Simulation summary

crystal, symmetry, case, theory, remark, result, measured
BaIn2, Imma, compare: elements, PBEsol, -, V_0 (PBEsol) 31.16 Å3/atom; PBEsol formation enthalpy ΔH_f at 0 K -0.545 eV/atom, -
HfGa, Pbcm, compare: structure, PBEsol, -, V_0 (PBEsol) 17.91 Å3/atom; PBEsol formation enthalpy ΔH_f at 0 K -0.558 eV/atom, volume = 18.35 Å³/atom (diffraction)
DyTl, Pm-3m, compare: structure, PBEsol, 4f levels left out, V_0 (PBEsol) 25.83 Å3/atom; PBEsol formation enthalpy ΔH_f at 0 K -0.423 eV/atom, volume = 26.22 Å³/atom (diffraction)
Zr3GeO8, I-42m, compare: mixture, PBEsol, -, V_0 (PBEsol) 10.86 Å3/atom; PBEsol formation enthalpy ΔH_f at 0 K -3.081 eV/atom, volume = 10.91 Å³/atom (diffraction)
Gd3AlO6, Cmc21, compare: mixture, PBEsol, -, V_0 (PBEsol) 13.37 Å3/atom; PBEsol formation enthalpy ΔH_f at 0 K -3.433 eV/atom; highest PBEsol on-site magnetic moment 6.78 μB, -